Computed values

Formula; Symmetry; System; Functional; Remark; Result; experimental value
Ni₂CuSn intermetallic; P4/mmm, #123; -; HSE06; -; density of states within about 0.4 eV of the Fermi level 0.329 states/eV per atom; -
RbKC₂ (rubidium potassium carbide); Pnma, #62; (010) slab, 5.7-Å-thick slab; SCAN+rVV10; doubtful: it includes the strain energy of another functional's geometry; surface energy 0.32 J/m²; -
Ba₂PtSi (barium platinum silicide); Amm2, #38; Zn-on-Si substitution (ZnSi), 1 of 8 replaced; r2SCAN; -; density of states within about 0.4 eV of the Fermi level 0.618 states/eV per atom; -
moissanite-6H (SiC); -; Pd-on-Si substitution (PdSi) (site 3 of 3), 1 of 24 replaced; PBEsol; -; substitution energy 4.86 eV; -
CaNi₈ intermetallic; I4/mmm, #139; -; PBEsol+DMFT; -; "largest lasting moment of a d shell in the paramagnet 0.302 μB; largest instantaneous moment of a d shell 1.014 μB"; -
Cd₄HgS₂Se₃(112̄0) surface; R3m, #160; 8.5-Å-thick slab; HSE06; -; ionization potential 6.28 eV; -
K3ReH6; Fm-3m; (110) surface, 6.0 Å film; PBEsol; -; work function 2.02 eV; -
Ga₅AlN₆ (gallium aluminum nitride); C222, #21; neutral Ga vacancy defect (VGa) (site 2 of 3), 24 atoms per supercell, pure elements as reference; SevenNet-0 (machine-learned potential); -; formation energy 7.35 eV; -
K₂NaNbSe₄ (potassium sodium niobium selenide); -; (100) thin film, around 12 Å in thickness, indices relative to the ordered structure's axes, outermost Se exchanged for Te; HSE06; -; ionization potential 6.09 eV; -
A15 Nb3Ge; Pm-3n; -; BEEF-vdW; -; density of states within about 0.4 eV of the Fermi level 1.112 states/eV per atom; -
Sc₄FeTe (scandium iron telluride); C2/c, #15; -; MACE-MPA-0 (machine-learned potential); -; formation energy -0.48 eV per atom; -
Mo₃Rh₅ intermetallic; Amm2, #38; Mn-on-Mo substitution (MnMo) (site 3 of 3), 1 of 12 replaced; r2SCAN; -; substitution energy 0.05 eV; -
Ba₄ZnCdAs₂Sb₂; Cm, #8; -; PET-OMat-S (machine-learned potential); -; formation energy -0.88 eV per atom; -
Al₄Te₃SSe₂; Cm, #8; -; PET-MAD-S 1.6 (machine-learned potential); -; bulk modulus 22 GPa; -
L12 YbIn₃(111) surface; -; 5.3-Å-thick slab; HSE06; doubtful; work function 3.62 eV; -
La2Rh4AgAs3; P-4m2; neutral Rh vacancy (site 2 of 3), 30-atom cell; SCAN+rVV10; -; density of states within about 0.4 eV of the Fermi level 0.519 states/eV per atom; -
Ti2Co2Cu2GaAl; P-4m2; -; PET-OMat-S (machine-learned potential); -; volume 13.0 Å³ per atom; -
KAuHgS₂ (potassium gold mercury sulfide); P1̄, #2; -; DD-RSH-CAM; -; "computed widest gap near the Fermi level 3.138 eV; computed gap between filled and empty levels 3.138 eV"; -
Ag₂ZnF₅ (silver zinc fluoride); Cc, #9; Cd-on-Zn substitution (CdZn), 1 of 4 replaced; r2SCAN; doubtful: the average over energy may be far from the value at the Fermi level itself, and can even change the other way; density of states within about 0.4 eV of the Fermi level 0.430 states/eV per atom; -
MgCu₂SiS₄; Pmn2₁, #31; -; r2SCAN; -; "lattice constant a 7.531 Å; lattice constant b 6.403 Å; lattice constant c 6.165 Å"; a = 7.563, b = 6.448, c = 6.179 Å (293 K, diffraction, on the paper's own axes)
InMnF₃ (indium manganese fluoride); C2/m, #12; (100) slab, 10.8-Å-thick slab; r2SCAN; not the ground state; largest spin moment on one atom 4.365 μB; -
Ge₅Si₃C₆; Cm, #8; P-on-Ge substitution (PGe) (site 4 of 5), 1 of 15 replaced; HSE03; -; density of states within about 0.4 eV of the Fermi level 0.130 states/eV per atom; -
Ru5NiAl6; P4/mmm; -; rVV10; -; density of states within about 0.4 eV of the Fermi level 0.645 states/eV per atom; -
Au4Zn; R-3m; (10-11) surface, 10.0 Å film; r2SCAN; -; work function 4.80 eV; -
Ga₄As₃Sb; Cm, #8; Al-on-Ga substitution (AlGa) (site 3 of 8), 1 of 24 replaced; HSE12s+SOC; -; computed gap between filled and empty levels 0.178 eV; -
Co2V2O7; C2/m; (110) surface, 9.8 Å film; r2SCAN; -; electron affinity 5.25 eV; -
IrGa₂O₆ (iridium gallium oxide); Pnnm, #58; (010) slab, 10.3-Å-thick slab; r2SCAN; -; work function 6.84 eV; -
SnBiSe; P3m1; neutral Bi vacancy (next to 3 Bi and 3 Se), 24-atom cell, from the pure elements; LDA; -; formation energy 1.52 eV; -
Li2Nb2Se3S; P3m1; (11-20) surface, 6.9 Å film; PBEsol; doubtful: the gap is so narrow that the bands may be crossed or inverted; computed smallest direct gap 0.130 eV; -
TlBr (thallium bromide); P6₃/mmc, #194; Zn-on-Tl substitution (ZnTl), 1 of 18 replaced; r2SCAN; -; substitution energy 1.77 eV; -
MnAu₂ intermetallic; Pnma, #62; Zn-on-Mn substitution (ZnMn), 1 of 8 replaced; AM05; -; "density of states within about 0.4 eV of the Fermi level 0.515 states/eV per atom; spin polarisation near the Fermi level -5.16 %; net spin moment of the cell 3.988 μB; largest spin moment on one atom 3.884 μB"; -
Mg2PtAg3O6; C2/m; -; PBEsol; -; volume 12.4 Å³ per atom; -